Calculations on trigonal Hf₃TiNb₂N₆ (P3̄m1) (+1.5% biaxial strain in the (0001) plane, other dimensions held) with r2SCAN meta-GGA yield a computed band gap Eg of 0.00 eV.
With GGA-PBE, we obtain for trigonal CaAl₂Si₂ (P3̄m1) (+3% biaxial strain in the (0001) plane) a computed band gap Eg of 0.00 eV. In experiments on unstrained CaAl2Si2 (CaAl2Si2 type, P-3m1), the band gap is 0 eV (a metal, no gap).
With PW91, we obtain for Ge3Si3N8 (P-6) (-3% biaxial strain in the (0001) plane, other dimensions held) a computed band gap Eg of 3.67 eV.
With HSEsol, we obtain for hexagonal InScO₃ (P6₃/mmc) (on the lattice of InGaO3) a computed band gap Eg of 4.52 eV.
Calculations on cubic Na₃SbSe₄ (+1% biaxial strain in the (001) plane) with GGA-PBEsol yield a computed band gap Eg of 0.89 eV.
Calculations on trigonal CdZn₅O₆ (P3m1) with HSE06@PBE yield a computed band gap Eg of 1.78 eV.
With LDA (VWN), we obtain for trigonal MgCdZnO₃ (P3m1) a computed band gap Eg of 1.09 eV.
Calculations on orthorhombic FeSb₂S₄ (Pnma) (at 6 GPa) with B3LYP (remark: doubtful: the step to a band edge, which was taken from another method's bands, may not hold here) yield a computed band gap Eg of 1.60 eV.
With PW91, we obtain for cubic PbMoO₃ (on the lattice of BaMoO3) a computed band gap Eg of 0.00 eV.
With HSE06 hybrid DFT, we obtain for 3C-SiC (F-43m) (+0.75% uniaxial strain along [110]) a computed band gap Eg of 2.27 eV. Experimentally, unstrained SiC (3C, F-43m) has a band gap of 2.36 eV (approximate).
With GGA-PBEsol, we obtain for a two-dimensional (2D) nanosheet of MgP₂ZrS₆ a computed band gap Eg of 0.00 eV.
Calculations on CsGaS₂-mC16 (C2/c) with HSE06@PBE yield a computed band gap Eg of 4.04 eV.
Calculations on double perovskite Ba₂ScNbO₆ (+1.6% biaxial strain in the (001) plane) with HSE06 hybrid DFT yield a computed band gap Eg of 4.13 eV.
Calculations on orthorhombic AsSI (Pnma) (+2% biaxial strain in the (001) plane) with PBEsol+D3(BJ) yield a computed band gap Eg of 1.29 eV.
Calculations on orthorhombic CdZnGe₄O₁₀ (Amm2) (-2.4% biaxial strain in the (001) plane, other dimensions held) with HSE06 hybrid DFT yield a computed band gap Eg of 3.14 eV.
Calculations on hexagonal Li₂AuP (P6₃/mmc) (-1.2% biaxial strain in the (0001) plane) with GGA-PBE yield a computed band gap Eg of 0.00 eV.
Calculations on orthorhombic Ti₂NF₂Cl (Pmmm) with HSEsol yield a computed band gap Eg of 0.00 eV.
Calculations on rhombohedral MgZnO₂ (R3m) (+2% biaxial strain in the (0001) plane) with HSE06@PBE yield a computed band gap Eg of 3.26 eV. In experiments on Mg0.5Zn0.5O (alloy), the band gap is 4.5 eV (film, metastable solid solution).
Calculations on monoclinic Hf₃ZrS₆Se₂ (Pm) (+4.5% biaxial strain in the (001) plane, other dimensions held) with r2SCAN+rVV10 yield a computed band gap Eg of 1.11 eV.
Calculations on trigonal Ga₂AlN₃ (P3m1) with HSE06@PBE yield a computed band gap Eg of 3.44 eV. In the lab, Ga2AlN3 (alloy, P63mc) shows a band gap of 4.09 eV (film, photoluminescence peak).
With GGA-PBEsol, we obtain for orthorhombic Sr₂ZrSnO₆ (Pmm2) (on the lattice of Ca2ZrSnO6) a computed band gap Eg of 2.81 eV.
With revPBE, we obtain for cubic Ag₃Bi (Pm3̄m) a computed band gap Eg of 0.00 eV.
Calculations on TaTi2VSi4 (Pmm2) (at 16 GPa) with DFT-LDA yield a computed band gap Eg of 0.00 eV.
With PBE0@PBE, we obtain for vacancy-ordered double perovskite Rb2SnBr6 (Fm-3m) a computed band gap Eg of 2.98 eV.